Simulation summary

PET-MAD-S 1.6 (machine-learned potential) run on TiVC2 in R-3m finished: volume per atom = 9.6 A^3/atom
WC run on IrCoAgAl in F-43m finished: density of states within about 0.2 eV of the Fermi energy = 1.050 states/eV per atom, average Fermi velocity = 2.679 10⁵ m/s, spin polarization near E_F = -70.99 %, maximum atom-resolved spin moment = 1.210 Bohr magnetons
GFN1-xTB (tight binding) run on ordered Ge₀.₉₃₇₅Si₀.₀₆₂₅ in P3m1, -1.2% biaxial strain in the (0001) plane finished: E_strain = 3.190 meV per atom, average of the two in-plane principal stresses (tension taken as positive) = -1.764 GPa
DFT (LDA) run on barium zinc fluoride in R3̄m finished: computed lowest direct bandgap = 4.652 eV
DFT (PBEsol) run on Co3Ni3Cd2N2 in Pmmm finished: formation enthalpy = -0.09 eV/atom
MACE-MPA-0+D3(BJ) (machine-learned potential) run on B4N3As in P-6m2 (remark: without LO-TO splitting) finished: highest-frequency Γ mode without LO–TO splitting = 1560 cm⁻¹
PBE+D3(BJ) run on ordered In₀.₂₅Ga₀.₇₅Se₀.₅S₀.₅ in P3m1, -2.25% biaxial strain in the (0001) plane, other dimensions held finished: average nearest-neighbor distance = 2.440 angstrom, minimum first-shell distance around Ga = 2.370 angstrom, maximum first-shell Ga–neighbour separation r_max = 2.605 angstrom
DFT (PBEsol) run on Zr4Co7Ge6 in Im-3m finished: volume per atom = 13.9 A^3/atom
EAM (force field) run on C15 Mo₂Zr in Fd3̄m, +1.6% biaxial strain in the (001) plane finished: volume per atom = 18.4 A^3/atom; vs measured: unstrained Mo2Zr (Fd-3m): volume 17.92 Å³/atom (diffraction)
WC run on CuNiF4 in Cmmm, +3% uniaxial strain along [100] finished: computed E_g = 0.00 eV
PW91 run on diamond cubic silicon finished: volume per atom = 20.4 A^3/atom; vs measured: volume 20.02 Å³/atom (300 K, diffraction)
r²SCAN+D3(BJ) run on fluorite-type In₂Au finished: density of states within about 0.2 eV of the Fermi energy = 0.327 states/eV per atom, average Fermi velocity = 12.04 10⁵ m/s
DFT (PBEsol) run on GeSi3 in C2/m, at 2 GPa finished: volume per atom = 20.2 A^3/atom
RPBE run on In2Al4AsPSb4 in P3m1, +2.25% shear strain between [1-100] and [11-20] (remark: doubtful: it includes the strain energy of another functional's geometry) finished: E_strain = 1.023 meV per atom
DFT (LDA) run on A15 vanadium-gallium (remark: doubtful: it includes the strain energy of another functional's geometry) finished: formation enthalpy = -0.17 eV/atom
GW (G₀W₀@PBE) run on PbFCl-type zirconium oxysulfide finished: computed lowest direct bandgap = 1.526 eV
PBE+U run on TlSnCrF7 in Cmcm finished: formation enthalpy = -2.68 eV/atom
MACE-MPA-0 (machine-learned potential) run on NdFeAuSi3 in P-6m2 finished: second-order elastic constant C11 = 105.7 GPa, second-order elastic constant C12 = 145.5 GPa, second-order elastic constant C13 = 80.76 GPa, second-order elastic constant C33 = 221.5 GPa, second-order elastic constant C44 = 16.69 GPa
LDA (VWN) run on Co-Ni-Cu compound Co₅Ni₂Cu in P3m1 finished: total magnetic moment per atom = 1.14 μB/atom
DFT (PBEsol) run on lithium aluminum niobium phosphide (LiAlNbP₃) in Ama2, on the lattice of LiAlVP3 finished: average nearest-neighbor distance = 2.406 angstrom, ⟨d⟩ from the Nb site to its 5 NNs = 2.438 angstrom
WC run on manganese molybdenum germanide (MnMoGe₂) in P2₁ finished: density of states within about 0.2 eV of the Fermi energy = 0.606 states/eV per atom, spin polarization near E_F = 1.59 %, maximum atom-resolved spin moment = 2.499 Bohr magnetons
MACE-MPA-0 (machine-learned potential) run on CdSiO3 in C2/m, -3% biaxial strain in the (100) plane finished: volume per atom = 12.3 A^3/atom; vs measured: unstrained CdSiO3 (P21/c): volume 12.62 Å³/atom (293 K, diffraction)
DFT (PBEsol) run on hafnium vanadium telluride (HfVTe₄), 2D sheet finished: density of states within about 0.2 eV of the Fermi energy = 0.536 states/eV per atom, spin polarization near E_F = 53.22 %, maximum atom-resolved spin moment = 1.347 Bohr magnetons
DFT (r2SCAN) run on SnGe2O6 in C222 finished: volume per atom = 18.4 A^3/atom
DFT (r2SCAN) run on Ge₃SSe₂ in Immm finished: density = 5.301 g/cc, average nearest-neighbor distance = 2.746 angstrom, cell length a = 3.918 angstrom, unit-cell edge length b = 5.550 angstrom, c-axis length = 11.75 angstrom, ⟨d⟩ from the Ge site to its 6 NNs = 2.772 angstrom
DFT (LDA) run on bismoclite (bismuth chloride oxide) finished: computed lowest direct bandgap = 2.832 eV; vs measured: smallest direct gap 3.5 eV (298 K, optical absorption)
PBE+D3(BJ) run on 1T-tin(IV) selenide in P3̄m1, +3% biaxial strain in the (0001) plane finished: E_strain = 14.03 meV per atom, average of the two in-plane principal stresses (tension taken as positive) = 2.729 GPa
PBEsol+D3 run on ZnSnO2 in P4mm (remark: doubtful: it includes the strain energy of another functional's geometry) finished: formation enthalpy = -1.17 eV/atom
MACE-MPA-0+D3(BJ) (machine-learned potential) run on lead zirconium titanium oxide (Pb₃ZrTi₂O₉) in Cm finished: formation enthalpy = -2.55 eV/atom
PET-OMAD-S+D3(BJ) (machine-learned potential) run on willemite-II Si3N4 in I-43d finished: formation enthalpy = -1.27 eV/atom; vs measured: Si3N4 (β, P63): formation enthalpy -827.8 kJ/mol
DFT (LDA) run on CuPt-ordered In₀.₅Ga₀.₅Sb finished: volume per atom = 30.4 A^3/atom
DFT (PBEsol) run on Al₃P₂As in P3m1, +0.5% uniaxial strain along [0001] finished: lowest optical phonon frequency at Γ (imaginary shown as negative) = 74.71 cm⁻¹, ⟨ε_∞⟩ = 8.717